SnGeSi4 (space group Imm2) was studied in GFN1-xTB (tight binding), where its lowest optical phonon at the zone centre (negative if imaginary) equals 51.69 cm⁻¹.

AuIn (space group I41/amd) was studied in PBEsol, where its density of states within about 0.2 eV of the Fermi level equals 0.400 states/eV per atom.

Within HSE06, Y$_{4}$ZrNbZn$_{6}$ (space group C2/m) is found to have a density of states within about 0.4 eV of the Fermi level of 0.584 states/eV per atom.

Within r2SCAN, Sr$_{2}$Cu$_{2}$MgO$_{2}$S$_{2}$ (space group I4/mmm) is found to have a formation energy of -1.93 eV per atom.

Within LDA, Ba2AuAgAs2 (space group Amm2) is found to have a density of states within about 0.4 eV of the Fermi level of 0.089 states/eV per atom.

purple plague (AuAl$_{2}$) (+1.2% isotropic strain within the (001) plane) was studied in EAM (force field), where its volume equals 19.7 Å³ per atom. Experiment gives unstrained AuAl2 (Fm-3m) a volume of 18.00 Å³/atom (diffraction).

Within r2SCAN, SrCaHgF$_{6}$ (space group Imm2) is found to have a volume of 14.6 Å³ per atom.

Within PBEsol, Ir$_{4}$PtAl$_{5}$ (space group P4/mmm) is found to have a formation energy of -0.92 eV per atom.

Within PBEsol, Ag$_{2}$SnSSe$_{2}$ (space group Cmc2$_{1}$) is found to have a formation energy of -0.20 eV per atom.

FeCo$_{3}$S$_{4}$ (space group I-42m) was studied in r2SCAN+D3(BJ) (remark: doubtful: the cell and its end members may not have kept one structure), where its energy of mixing from FeS and CoS in the P4/nmm structure equals -67.86 meV/atom.

Within PBEsol, CsNbTeO$_{6}$ (space group P312) is found to have a static dielectric constant of 12.5.

Pb2CdO2Cl2 (space group C2/m) was studied in r2SCAN+rVV10, where its density equals 6.986 g/cm³, its mean distance to the nearest neighbour equals 2.359 Å, its lattice constant a equals 12.29 Å, its lattice constant b equals 3.807 Å, its lattice constant c equals 7.677 Å and its β of the conventional cell equals 123.5 °. In the lab, it shows a = 12.392, b = 3.804, c = 7.658 Å (on the paper's own axes).